DFT (r2SCAN) predicts that HfTaB₄ (P6/mmm, hexagonal) has a modulus of rigidity of 236 GPa and an elastic modulus of 554 GPa. DFT (r2SCAN) predicts that Sc2SbTe (P-6m2) has a modulus of rigidity of 42 GPa and an elastic modulus of 105 GPa. r²SCAN+rVV10 predicts that diphosphorus triselenide (P2₁/c, monoclinic) has a modulus of rigidity of 12 GPa and an elastic modulus of 31 GPa. DFT (r2SCAN) gives Zr3TaC2N2 (R-3m) a modulus of rigidity of 184 GPa and an elastic modulus of 449 GPa. r²SCAN+rVV10 predicts that Sb₃AsTe₃ (R3̄m, rhombohedral) has a modulus of rigidity of 22 GPa and an elastic modulus of 55 GPa. r²SCAN+rVV10 predicts that Cu₂SiSeS₂ (Imm2, orthorhombic) has a modulus of rigidity of 36 GPa and an elastic modulus of 95 GPa. DFT (r2SCAN) predicts that In₂CS (I4̄2d, tetragonal) has a modulus of rigidity of 40 GPa and an elastic modulus of 103 GPa. DFT (r2SCAN) gives RbSn (I4₁/acd, tetragonal) a modulus of rigidity of 8 GPa and an elastic modulus of 20 GPa. DFT (r2SCAN) gives Sc₆Co₂H (P2₁/c, monoclinic) a modulus of rigidity of 26 GPa and an elastic modulus of 70 GPa. DFT (PBEsol) predicts that C40 chromium disilicide (P6₂22, hexagonal) has a modulus of rigidity of 167 GPa and an elastic modulus of 397 GPa. Experiment gives it a shear modulus of 153.3 GPa (single crystal) and a Young's modulus of 347 GPa. DFT (r2SCAN) predicts that La2Si3O9 (P63/m) has a modulus of rigidity of 32 GPa and an elastic modulus of 81 GPa. DFT (r2SCAN) gives ZrNb₄ (C2/m, monoclinic) a modulus of rigidity of 15 GPa and an elastic modulus of 44 GPa. DFT (r2SCAN) gives scheelite-type NaNdMo₂O₈ a modulus of rigidity of 37 GPa and an elastic modulus of 95 GPa. r²SCAN+rVV10 gives Y₃Cu₂ (Cmmm, orthorhombic) a modulus of rigidity of 22 GPa and an elastic modulus of 58 GPa. r²SCAN+rVV10 gives NiAs-type scandium monotelluride a modulus of rigidity of 39 GPa and an elastic modulus of 98 GPa. r²SCAN+rVV10 predicts that RuAuBe2 (Fm-3m) has a modulus of rigidity of 117 GPa and an elastic modulus of 296 GPa.